As measured, Ag (Fm-3m) has a shear modulus of 27 GPa, a Young's modulus of 82.7 GPa (fcc), a C11 of 124 GPa (single crystal, 300 K), a C12 of 93 GPa (cubic, single crystal, 298 K, adiabatic) and a C44 of 46 GPa (cubic, single crystal, 298 K). We ran DFT (PBEsol) on fcc silver and found that its ⟨v_F⟩ is 14.14 10⁵ m/s, its Hill-averaged shear modulus G_H is 35.65 GPa, its isotropic Young's modulus in the Voigt–Reuss–Hill (VRH) scheme is 97.27 GPa, its single-crystal elastic constant C11 is 144.6 GPa, its single-crystal elastic constant C12 is 106.7 GPa and its single-crystal elastic constant C44 is 54.34 GPa.